With Stillinger-Weber (force field), we obtain for zinc blende ZnS (F-43m) a volume of 19.7 Å³ per atom. In experiments on ZnS (F-43m), the volume is 19.84 Å³/atom (diffraction). With DFT (PBE), we obtain for monoclinic silver copper manganese arsenide (AgCuMn2As2) (Pm) (+1.5% strain along [100], no Poisson relaxation) a mean nearest-neighbour distance of 2.505 Å, a distance from arsenic to the closest atom in its first coordination shell of 2.417 Å and a largest As–ligand distance in the first coordination shell of 2.864 Å. Calculations on LaYNb2O8 (C2) with DFT (PBE) yield a B0 of 101 GPa. Calculations on SnGeSi2O8 (Imm2) (+1% biaxial strain in the (010) plane) with r2SCAN meta-GGA yield an electron band mass of 0.31 m₀.